Simulation summary

crystal	symmetry	case	expt.	method	remark	result
InGeSbS	P3m1, No. 156	constrained to the InGeAsS lattice	-	CAM-B3LYP	-	calculated smallest direct gap 3.540 eV
ordered Ga0.25Al0.75P0.75Sb0.25	Cm, No. 8	under uniaxial strain of -2% in the [010] direction	-	HISS	-	wavenumber of the lowest-lying optical phonon at the Brillouin zone centre (negative if imaginary) 70.34 1/cm
CrNbWN3	P3m1	-	-	PBEsol+DMFT	not the ground state	largest screened d-shell local moment in the paramagnetic phase 1.450 Bohr magnetons; highest instantaneous on-site magnetic moment of the d electrons 2.364 Bohr magnetons; quasiparticle mass enhancement 1/Z 2.290
TiZnGa	P-6m2	-	-	PBEsol+DMFT	-	largest screened d-shell local moment in the paramagnetic phase 0.138 Bohr magnetons; highest instantaneous on-site magnetic moment of the d electrons 1.707 Bohr magnetons; quasiparticle mass enhancement 1/Z 1.205
Si3Ge2Sn	I-4m2	at 2 GPa	-	DFT (r2SCAN)	-	mean atomic volume 22.5 A^3/atom
Ti3N2	R3m	-	-	M11-L	-	N(E) within ~0.2 eV of E_F 0.542 states/eV per atom
Y4FeRuNi2	I4/mmm, No. 139	(110)-plane biaxial strain: -2.25%, cell clamped out of plane	-	PET-OMat-S (machine-learned potential)	without LO-TO splitting	maximum zone-center phonon frequency (no LO-TO splitting) 220 1/cm
Ag3TaSSe3	R3m, No. 160	under biaxial strain of -2.25% in the (0001) plane	-	DFT-PBEsol	-	static dielectric constant ε_0 6.0
B2 cobalt aluminide	Pm-3m, No. 221	under +3% shear between [001] and [110]	-	MEAM (force field)	-	wavenumber of the lowest-lying optical phonon at the Brillouin zone centre (negative if imaginary) 275.5 1/cm
ordered GaP0.6As0.4	Imm2, No. 44	-	-	GFN1-xTB (tight binding)	without LO-TO splitting	maximum zone-center phonon frequency (no LO-TO splitting) 331 1/cm
Mn2Sn	P4/nmm	-	-	DFT (r2SCAN)	-	N(E) within ~0.2 eV of E_F 0.594 states/eV per atom; spin polarization ratio near the Fermi energy -37.56 %; maximum site-projected spin moment 4.058 Bohr magnetons
calcium peroxide (CaO2)	Immm, No. 71	under biaxial strain of -0.75% in the (100) plane	-	DFT (r2SCAN)	-	wavenumber of the lowest-lying optical phonon at the Brillouin zone centre (negative if imaginary) 233.8 1/cm; average lattice thermal conductivity at 300 K 15.96 W m⁻¹ K⁻¹; mean phonon thermal conductivity κ_ph at 300 K, excluding phonon-isotope scattering 16.13 W m⁻¹ K⁻¹
Nb3Cu2	I4/mmm, No. 139	at 4 gigapascals	-	HISS	-	calculated energy gap 0.00 eV
CoNiAgIr	Pmm2	-	-	SevenNet-l3i5 (machine-learned potential)	without LO-TO splitting	maximum zone-center phonon frequency (no LO-TO splitting) 264 1/cm
YSc3C2Te2	P3m1	-	-	DFT-PBEsol	-	wavenumber of the lowest-lying optical phonon at the Brillouin zone centre (negative if imaginary) 77.39 1/cm; phonon contribution to the basal-plane electrical resistivity at 300 K 32.92 μΩ cm; λ 0.327; mean free path of electrons at 300 K 5.457 nm
TlGa3Al2P6	P3m1, No. 156	-	-	DFT (r2SCAN)	-	mass density 4.219 g/cc; average nearest-neighbour interatomic distance 2.384 Å; unit-cell edge length a 3.910 Å; c-axis lattice parameter 19.43 Å; average of the 4 shortest interatomic distances from the Tl site 2.533 Å
ordered Sc0.25Ga0.5Al0.25N	P2/m, No. 10	constrained to the ScIn2AlN4 lattice	-	TPSSh	-	calculated energy gap 1.53 eV
ScAl2N3	Imm2, No. 44	-	-	DD-RSH-CAM	-	calculated energy gap 4.35 eV
Ba2WO5	Pnma	+3% uniaxial strain along [001]	-	PET-MAD-S 1.6 (machine-learned potential)	-	strain energy per atom 4.834 meV per atom; uniaxial stress (+ tensile, − compressive) 3.370 GPa
TiNi2B2	I4/mmm, No. 139	-	-	rVV10	-	formation enthalpy -0.51 eV/atom
ordered In0.75Ga0.25Se0.75S0.25	Cm, No. 8	under uniaxial strain of +0.5% in the [001] direction	-	HISS	-	calculated smallest direct gap 1.677 eV
1T-TaSe2	P-3m1	+2% uniaxial strain along [1-100]	-	rVV10	-	wavenumber of the lowest-lying optical phonon at the Brillouin zone centre (negative if imaginary) 135.3 1/cm
LaAgOSe	P4/nmm, No. 129	-	-	DFT-PBEsol	-	mean atomic volume 19.1 A^3/atom
CsCl-type LiHg	Pm-3m, No. 221	-	volume = 17.76 Å³/atom (diffraction)	DFT (LDA)	-	mean atomic volume 16.6 A^3/atom